formula, symmetry, theory, result, experimental value
CsCrAs2O7, P21/c, r2SCAN+U, hole mass (along c) 3.9 m_e; hole mass (along b) 14 m_e, -
CoBPO4(OH)2, P3121, r2SCAN+U, hole mass (along c) 20 m_e, -
BiAs3Se6, P21/m, r2SCAN+rVV10, hole mass (along b) 0.44 m_e; hole mass (at 16° from a) 0.64 m_e; hole mass (at 16° from the normal to the ab plane) 4.2 m_e, -
K3Gd(BO3)2, Pnnm, r²SCAN, hole mass (along c) 1.6 m_e; hole mass (along b) 1.8 m_e; hole mass (along a) 11 m_e, -
FeNbO4 (iron orthoniobate), Pna21, r2SCAN+U, hole mass (along b) 1.3 m_e; hole mass (along c) 1.6 m_e; hole mass (along a) 5.4 m_e, -
AgAlSnS4, I-4, r²SCAN, hole mass (in the ab plane) 2.4 m_e; hole mass (along c) 3.0 m_e, -
Ti2I2BrCl, Pmn21, r2SCAN+U+rVV10, hole mass (along b) 7.9 m_e; hole mass (along a) 12 m_e, -
Ta3SeI7, P63mc, r2SCAN+rVV10, hole mass (in the ab plane) 12 m_e; hole mass (along c) 9.6 m_e, -
SrCa2SnSe4, P2/m, r2SCAN+rVV10, hole mass (at 16° from the normal to the ab plane) 0.41 m_e; hole mass (along b) 1.1 m_e; hole mass (at 16° from a) 3.6 m_e, -
Rb4CeO4, P-1, r²SCAN, hole mass (at 4° from a) 3.8 m_e; hole mass (at 24° from the normal to the ac plane) 12 m_e; hole mass (at 10° from [01−1]) 27 m_e, -
CsAg2Sc3Se6, C2/m, r2SCAN+rVV10, hole mass (along b) 0.30 m_e; hole mass (at 15° from a) 0.68 m_e; hole mass (at 15° from the normal to the ab plane) 1.4 m_e, -
CsEuI3, P4/mbm, r2SCAN+rVV10, hole mass (in the ab plane) 17 m_e, -
reznitskyite (CaMgVO4F), -, r²SCAN, hole mass (normal to the bc plane) 2.6 m_e; hole mass (along b) 8.3 m_e; hole mass (along c) 11 m_e, -
Li3TmSc2Se6, C2/m, r²SCAN, hole mass (along b) 0.58 m_e; hole mass (along a) 0.58 m_e; hole mass (normal to the ab plane) 1.2 m_e, -
C6H6BNO4, P21/c, r2SCAN+rVV10, hole mass (along a) 1.6 m_e; hole mass (along b) 7.3 m_e, -
Ca2GaF7, Pnma, r²SCAN, hole mass (along a) 6.3 m_e; hole mass (along b) 46 m_e; hole mass (along c) 48 m_e, -
Na3Y2ScS6, C2/m, r²SCAN, hole mass (along a) 0.68 m_e; hole mass (along b) 0.68 m_e; hole mass (normal to the ab plane) 4.0 m_e, -
Pb2ZnF6, P42/ncm, r²SCAN, hole mass (in the ab plane) 1.0 m_e, -
La2AgInSe5, Pnma, r2SCAN+rVV10, hole mass (along b) 1.3 m_e; hole mass (along c) 1.8 m_e; hole mass (along a) 2.1 m_e, -
Ca4S3Cl2, C2/m, r2SCAN+rVV10, hole mass (along b) 0.94 m_e; hole mass (along a) 1.3 m_e; hole mass (normal to the ab plane) 33 m_e, -
MgBi, P212121, r2SCAN+rVV10, hole mass (along b) 0.27 m_e; hole mass (along a) 0.40 m_e; hole mass (along c) 0.88 m_e, -
Hf2Ni2GaBi, I-42d, r²SCAN, hole mass (in the ab plane) 0.77 m_e; hole mass (along c) 0.76 m_e, -
ReBr4 (rhenium(IV) bromide), C2/m, r2SCAN+rVV10, hole mass (along b) 0.67 m_e; hole mass (at 7° from c) 2.2 m_e; hole mass (at 7° from the normal to the bc plane) 5.6 m_e, -
RbNa3Cu2P2, Pm, r²SCAN, hole mass (along b) 0.55 m_e; hole mass (normal to the ab plane) 2.2 m_e; hole mass (along a) 5.3 m_e, -
FrZnNiF6, Imma, r2SCAN+U, hole mass (along a) 4.3 m_e; hole mass (along b) 5.1 m_e; hole mass (along c) 7.7 m_e, -
Cu3TaSe3S, R3m, r²SCAN, hole mass (in the ab plane) 0.87 m_e; hole mass (along c) 0.95 m_e, -
C12H16Cl2N2O, P-1, r2SCAN+rVV10, hole mass (at 18° from [1−10]) 12 m_e; hole mass (at 12° from [110]) 19 m_e, -
Bi2Se3 (bismuth triselenide), P-3m1, r2SCAN+rVV10, hole mass (in the ab plane) 0.47 m_e; hole mass (along c) 0.58 m_e, "Bi2Se3 (R-3m): hole mass = 0.24 m_e (in the basal plane, magneto-transport), hole mass = 0.12 m_e"
SrNiNpS3, Cmcm, r²SCAN, hole mass (along a) 1.2 m_e; hole mass (along b) 5.5 m_e; hole mass (along c) 6.4 m_e, -
CsBaLaCl6, P-31c, r2SCAN+rVV10, hole mass (in the ab plane) 18 m_e; hole mass (along c) 7.0 m_e, -
GeAsSe, C2/m, r2SCAN+rVV10, hole mass (along b) 0.19 m_e; hole mass (at 21° from a) 1.9 m_e; hole mass (at 21° from the normal to the ab plane) 2.6 m_e, -
Na3FeRh2O6, C2/m, r2SCAN+U, hole mass (along b) 4.6 m_e; hole mass (along a) 5.4 m_e, -